Computed values

crystal	space group	system	experiment	method	result
tetragonal NiGa2Te4	P-42m	-	-	PET-OMat-S (machine-learned potential)	shear modulus (Hill average) 11.51 GPa; Young's modulus (Hill average) 30.68 GPa; elastic constant C11 40.90 GPa; elastic constant C12 25.60 GPa; elastic constant C13 25.84 GPa; elastic constant C33 39.30 GPa
Ga6PAs5	P3m1	-	-	GFN1-xTB (tight binding)	shear modulus (Hill average) 28.62 GPa; Young's modulus (Hill average) 73.74 GPa; elastic constant C11 101.2 GPa; elastic constant C12 40.70 GPa; elastic constant C13 33.95 GPa; elastic constant C33 103.2 GPa
Cr2Nb4C3	P-3m1	-	-	PET-OMat-S (machine-learned potential)	shear modulus (Hill average) 82.11 GPa; Young's modulus (Hill average) 217.1 GPa; elastic constant C11 350.0 GPa; elastic constant C12 143.2 GPa; elastic constant C13 113.7 GPa; elastic constant C33 390.1 GPa
orthorhombic La2Cl3I3	Amm2	-	-	MACE-MPA-0+D3(BJ) (machine-learned potential)	shear modulus (Hill average) 14.56 GPa; Young's modulus (Hill average) 36.49 GPa
orthorhombic PtCoNiSi6	Imm2	-	-	PET-OMat-S (machine-learned potential)	shear modulus (Hill average) 42.92 GPa; Young's modulus (Hill average) 118.4 GPa
orthorhombic WTiO4	Cmmm	-	-	PET-MAD-S 1.6 (machine-learned potential)	shear modulus (Hill average) 89.25 GPa; Young's modulus (Hill average) 238.4 GPa
Ba2ScSbO6	Fm-3m	-	-	MACE-MPA-0 (machine-learned potential)	shear modulus (Hill average) 92.31 GPa; Young's modulus (Hill average) 226.1 GPa
Ba2SbI	P3m1	-	-	PET-OMat-S (machine-learned potential)	shear modulus (Hill average) 3.73 GPa; Young's modulus (Hill average) 10.45 GPa; elastic constant C11 27.64 GPa; elastic constant C12 10.19 GPa; elastic constant C13 12.87 GPa; elastic constant C33 32.79 GPa
monoclinic ZrSe2	P21/c	-	-	GFN1-xTB (tight binding)	shear modulus (Hill average) 26.25 GPa; Young's modulus (Hill average) 66.10 GPa; Poisson's ratio (Hill average) 0.259; longitudinal speed of sound in a polycrystal 3.690 km/s; transverse speed of sound in a polycrystal 2.104 km/s
rhombohedral NaTlF4	R-3m	-	-	LDA	shear modulus (Hill average) 28.31 GPa; Young's modulus (Hill average) 75.19 GPa; elastic constant C11 123.6 GPa; elastic constant C12 66.96 GPa; elastic constant C13 48.75 GPa
cubic SrSi2	P4332	-	-	PET-OMat-S (machine-learned potential)	shear modulus (Hill average) 29.97 GPa; Young's modulus (Hill average) 76.80 GPa; elastic constant C11 83.84 GPa; elastic constant C12 45.81 GPa; elastic constant C44 40.66 GPa; Poisson's ratio (Hill average) 0.281
tetragonal Al2AsSb	P-4m2	in the Ga2AsSb lattice	-	MACE-MPA-0 (machine-learned potential)	shear modulus (Hill average) 28.18 GPa; Young's modulus (Hill average) 72.32 GPa; elastic constant C11 96.64 GPa; elastic constant C12 23.70 GPa; elastic constant C13 43.59 GPa; elastic constant C33 85.40 GPa
tetragonal Mg2SnSiP4	I-4	-	-	SevenNet-0 (machine-learned potential)	shear modulus (Hill average) 25.30 GPa; Young's modulus (Hill average) 67.12 GPa; elastic constant C11 93.77 GPa; elastic constant C12 54.37 GPa; elastic constant C13 51.10 GPa; elastic constant C33 81.71 GPa
rhombohedral graphite (C)	R-3m	started as R-3m (form 1)	C (Fd-3m): Young's modulus = 1140 GPa (single crystal, GHz ultrasonic interferometry); C (diamond, Fd-3m): shear modulus = 535.7 GPa	GFN1-xTB (tight binding)	shear modulus (Hill average) 110.5 GPa; Young's modulus (Hill average) 275.4 GPa; elastic constant C11 1169 GPa; elastic constant C12 336.8 GPa; elastic constant C13 2.05 GPa; elastic constant C33 24.31 GPa
trigonal Cd3Hg3SSe5	P3m1	-	-	SevenNet-l3i5+D3(BJ) (machine-learned potential)	shear modulus (Hill average) 11.08 GPa; Young's modulus (Hill average) 30.97 GPa; elastic constant C11 65.61 GPa; elastic constant C12 45.87 GPa; elastic constant C13 38.41 GPa; elastic constant C33 75.31 GPa
rock-salt YBi	-	-	-	CHGNet 0.3.0 (machine-learned potential)	shear modulus (Hill average) 12.78 GPa; Young's modulus (Hill average) 35.15 GPa; elastic constant C11 67.73 GPa; elastic constant C12 36.36 GPa; elastic constant C44 11.14 GPa; Poisson's ratio (Hill average) 0.375
rhombohedral In3GaSb4	R3m	-	-	PET-OMat-S (machine-learned potential)	shear modulus (Hill average) 18.10 GPa; Young's modulus (Hill average) 46.91 GPa; elastic constant C11 66.05 GPa; elastic constant C12 26.86 GPa; elastic constant C13 21.04 GPa; elastic constant C33 75.32 GPa
orthorhombic W2MoSi6	C222	-	-	PET-OMAD-S (machine-learned potential)	shear modulus (Hill average) 134.9 GPa; Young's modulus (Hill average) 333.4 GPa; Poisson's ratio (Hill average) 0.236; longitudinal speed of sound in a polycrystal 6.668 km/s; transverse speed of sound in a polycrystal 3.919 km/s; elastic Debye temperature 546.1 K
trigonal ZrSiC2	P3m1	-	-	SevenNet-0 (machine-learned potential)	shear modulus (Hill average) 60.02 GPa; Young's modulus (Hill average) 162.3 GPa; elastic constant C11 290.6 GPa; elastic constant C12 143.0 GPa; elastic constant C13 126.2 GPa; elastic constant C33 273.6 GPa
monoclinic Ti3CuAl2	P2/m	-	-	EAM (force field)	shear modulus (Hill average) 32.32 GPa; Young's modulus (Hill average) 87.49 GPa
orthorhombic GeS	Pnma	-	-	LDA	shear modulus (Hill average) 33.02 GPa; Young's modulus (Hill average) 79.77 GPa; Poisson's ratio (Hill average) 0.208
rhombohedral MgZnSe2	R3m	-	-	SevenNet-l3i5 (machine-learned potential)	shear modulus (Hill average) 16.58 GPa; Young's modulus (Hill average) 44.54 GPa; elastic constant C11 73.78 GPa; elastic constant C12 35.11 GPa; elastic constant C13 31.62 GPa; elastic constant C33 81.90 GPa
rhombohedral InGa3Sb4	R3m	-	-	PET-OMat-S (machine-learned potential)	shear modulus (Hill average) 23.26 GPa; Young's modulus (Hill average) 58.39 GPa; elastic constant C11 73.30 GPa; elastic constant C12 24.47 GPa; elastic constant C13 19.77 GPa; elastic constant C33 83.43 GPa
TaW3	Cmmm	-	-	PET-OMAD-S (machine-learned potential)	shear modulus (Hill average) 97.64 GPa; Young's modulus (Hill average) 260.6 GPa; Poisson's ratio (Hill average) 0.334; longitudinal speed of sound in a polycrystal 4.561 km/s; transverse speed of sound in a polycrystal 2.275 km/s; elastic Debye temperature 300.9 K
tetragonal Cu2NBr	P-4m2	-	-	SevenNet-l3i5 (machine-learned potential)	shear modulus (Hill average) 7.75 GPa; Young's modulus (Hill average) 22.59 GPa; elastic constant C11 102.6 GPa; elastic constant C12 70.52 GPa; elastic constant C13 76.00 GPa; elastic constant C33 144.7 GPa
cubic LiCa2ReO6	Fm-3m	-	-	MACE-MPA-0 (machine-learned potential)	shear modulus (Hill average) 43.27 GPa; Young's modulus (Hill average) 113.8 GPa; elastic constant C11 154.9 GPa; elastic constant C12 76.53 GPa; elastic constant C44 46.21 GPa; Poisson's ratio (Hill average) 0.315
orthorhombic HfRuSi2	Pmma	-	-	SevenNet-l3i5 (machine-learned potential)	shear modulus (Hill average) 56.08 GPa; Young's modulus (Hill average) 149.3 GPa; Poisson's ratio (Hill average) 0.331; longitudinal speed of sound in a polycrystal 5.023 km/s; transverse speed of sound in a polycrystal 2.524 km/s; elastic Debye temperature 335.6 K
cubic Pt3Ge	Pm-3m	in the Pt3Sn lattice	-	PET-OMAD-S (machine-learned potential)	shear modulus (Hill average) 35.35 GPa; Young's modulus (Hill average) 98.36 GPa; elastic constant C11 197.8 GPa; elastic constant C12 127.5 GPa; elastic constant C44 35.46 GPa; Poisson's ratio (Hill average) 0.391
L12 Fe3Ga	-	-	-	MACE-MPA-0 (machine-learned potential)	shear modulus (Hill average) 46.78 GPa; Young's modulus (Hill average) 126.5 GPa; elastic constant C11 161.7 GPa; elastic constant C12 132.3 GPa; elastic constant C44 96.29 GPa; Poisson's ratio (Hill average) 0.352
r-BN	-	-	BN (hexagonal, P63/mmc): Young's modulus = 85.91 GPa (ceramic, 296 K, hot-pressed, anisotropic, parallel direction); BN (zincblende, F-43m): shear modulus = 410 GPa (ceramic, resonance ultrasound spectroscopy with micromechanics correction)	rVV10	shear modulus (Hill average) 93.50 GPa; Young's modulus (Hill average) 228.3 GPa; elastic constant C11 867.2 GPa; elastic constant C12 188.6 GPa; elastic constant C13 -0.94 GPa
monoclinic MgCd2ZnTe4	Cm	-	-	MACE-MPA-0+D3(BJ) (machine-learned potential)	shear modulus (Hill average) 12.40 GPa; Young's modulus (Hill average) 33.83 GPa
trigonal Ga3As2Sb	P3m1	-	-	PBEsol	shear modulus (Hill average) 36.37 GPa; Young's modulus (Hill average) 91.13 GPa; elastic constant C11 113.8 GPa; elastic constant C12 38.27 GPa; elastic constant C13 30.34 GPa; elastic constant C33 127.7 GPa